First-principles data

(001) rutile HfO₂ surface, slab thickness = 6.4 Å | HSE06@PBE | EA 1.95 eV; vs lab value: HfO2 (phase not stated): electron affinity 2.7 eV
(110) B2 AlRh surface, slab thickness = 10.6 Å | DFT (PBE) | mean density of states in a window of roughly ±0.2 eV centred on EF 0.361 states/eV per atom
Nb₂LiNaBr₁₂ (Pc) | r2SCAN+D3(BJ)-ATM+SOC (remark: doubtful: it includes the strain energy of another functional's geometry) | E_form -1.40 eV/atom
cubic InN | PET-OMat-S+D3(BJ) (machine-learned potential) | polycrystalline longitudinal sound velocity 5.417 km s⁻¹ | transverse elastic wave velocity in the polycrystal 2.835 km s⁻¹ | Debye characteristic temperature from elastic data 376.6 K; vs lab value: InN (wurtzite, P63mc): Debye temperature 660 K (calorimetric, calorimetry)
Si₂CGe (R3m) | DFT (PBEsol) | mean density of states in a window of roughly ±0.2 eV centred on EF 0.240 states/eV per atom | average Fermi velocity 8.315 10⁵ m/s
(001) Au surface (Fm3̄m), slab thickness = 12.4 Å | rSCAN (remark: doubtful: it includes the strain energy of another functional's geometry) | γ_surf 1.03 J/m^2; vs lab value: Au (Fm-3m): mean surface energy 1.35 J/m² (solid-vapor interface)
(112̄0) AlGaAu surface (R3̄m), slab thickness = 6.4 Å | DFT (PBE) (remark: doubtful) | mean density of states in a window of roughly ±0.2 eV centred on EF 0.411 states/eV per atom
ZrHfSi₂O₈ (I4̄m2), V_Si× defect (site 2 of 2), 36-atom cell, chemical potentials of the pure elements | DFT (PBEsol) | ΔEf 15.22 eV
(100) CuLaSb₂ surface (P4/nmm), slab thickness = 6.5 Å | PET-MAD-S 1.6 (machine-learned potential) | γ_surf 0.84 J/m^2
(112̄0) Li₃As surface (P6/mmm), slab thickness = 6.8 Å | DFT (PBEsol) | computed band gap Eg 0.63 eV
PbSiC₂ (P3m1) | PET-OMat-S+D3(BJ) (machine-learned potential) | mean atomic volume 14.0 Å^3/atom
(010) HgCdMg₂Te₄ surface (Cm), slab thickness = 11.7 Å | DFT (PBE) | EA 3.99 eV
YBiGa2O6 (R3), neutral Ga vacancy (site 1 of 2), 30-atom cell, from the pure elements | MACE-MPA-0 (machine-learned potential) | ΔEf 5.52 eV
(0001) corundum-type In₂O₃ surface (R3̄c), slab thickness = 4.9 Å | DFT (PBEsol) | EA 4.44 eV; vs lab value: In2O3 (Ia-3): electron affinity 4.5 eV
NbMo5 (Cmmm) | DFT (PBEsol) | mean density of states in a window of roughly ±0.2 eV centred on EF 0.550 states/eV per atom
KBiS2 (R-3m), (11-20) surface, 10.4 Å film | DFT (r2SCAN) | E_vac − E_VBM 4.46 eV
Sr₂SeS (P4/mmm) | PBE+D3(BJ) | computed band gap Eg 2.33 eV
PtS2 (P-3m1), sheet, 1 layer | hybrid DFT (HSE06) | computed direct band gap 2.869 eV
MnNaAs (P4/nmm), V_As× defect, 24 atoms/cell | DFT (PBE) (remark: doubtful) | total spin magnetic moment of the cell 0.009 μ_B | maximum atom-resolved spin moment 3.559 μ_B
Ta (Im3̄m), V_Ta× defect, 32-atom cell, chemical potentials of the pure elements | DFT (PBEsol) | ΔEf 3.05 eV; vs lab value: Ta (bcc, Im-3m): vacancy formation energy 2.7 eV
FeCo (Cmmm) | DFT (PBE) | mean atomic volume 11.5 Å^3/atom; vs lab value: FeCo (Pm-3m): volume 11.66 Å³/atom (diffraction)
NbSSe (P63mc), sheet, 1 layer | PBE+D3(BJ) (remark: doubtful) | work function Φ 5.81 eV
AlCu₄ (R3̄m) | DFT (PBE) | mean atomic volume 12.7 Å^3/atom
pyrite-type PtSb2 (Pa-3) | DFT (PBE) | E_form -0.46 eV/atom; vs lab value: formation enthalpy -159.6 kJ/mol (powder, high-temperature direct synthesis calorimetry)
(100) NiTiSi₂ surface (Pmn2₁), slab thickness = 3.8 Å | DFT (PBEsol) | γ_surf 1.70 J/m^2
W2V2S7Se (Pm), Fe substituting for V (next to 6 S), 1 in 4 | PBE+D3(BJ) | unit-cell parameter a 5.461 Å | unit cell dimension b 3.155 Å | unit-cell edge length c 11.91 Å | average distance from the dopant site to its 6 nearest neighbors 2.306 Å | change in average atomic volume -0.788 %
Mg3P2O8 (R-3m) | MACE-MPA-0 (machine-learned potential) | E_form -2.62 eV/atom; vs lab value: Mg3P2O8 (farringtonite, P21/c): formation enthalpy -3780.7 kJ/mol (298 K)
MoNbB₄ (P6/mmm), W_Nb defect, 1-in-4 replacement | rev-vdW-DF2 | mean density of states in a window of roughly ±0.4 eV centred on EF 0.413 states/eV per atom
AlGa₃N₄ (Pmc2₁) | PET-OMAD-S+D3(BJ) (machine-learned potential) | mean atomic volume 11.0 Å^3/atom
Mo₂W₃Ge₄Si₆ (I4mm), As_Ge defect (site 1 of 4), 25% As-doped | DFT (LDA) | mean density of states in a window of roughly ±0.4 eV centred on EF 0.265 states/eV per atom
(111) face-centered cubic Co surface, slab thickness = 8.1 Å | DFT (PBE) | work function Φ 5.02 eV; vs lab value: Co (fcc, Fm-3m): work function 5 eV
(110) WTa surface (Cmme), slab thickness = 7.9 Å | DFT (PBEsol) | γ_surf 3.47 J/m^2